Simulation summary

Calculations on CaMnTe2 in P-3m1 with r2SCAN+rVV10 yield a bandgap pressure coefficient α$_P$ of -57.2 meV/GPa, a calculated volumetric deformation potential of the energy gap of 2.76 eV, a calculated dE_g^dir/d ln V of 2.55 eV, a logarithmic derivative of the magnetic moment with respect to volume of 0.14 and a bulk modulus (K) of 48.3 GPa.

Experimentally, As1 Ba1 F1 Zn1 (P4/nmm) has a bulk modulus of 56 GPa (powder, synchrotron XRD in a diamond anvil cell to 17.5 GPa). Calculations on As1 Ba1 F1 Zn1 in P4/nmm, no. 129 with DFT-r2SCAN yield a bandgap pressure coefficient α$_P$ of -0.2 meV/GPa, a calculated volumetric deformation potential of the energy gap of 0.01 eV, a calculated dE_g^dir/d ln V of 0.01 eV and a bulk modulus (K) of 54.9 GPa.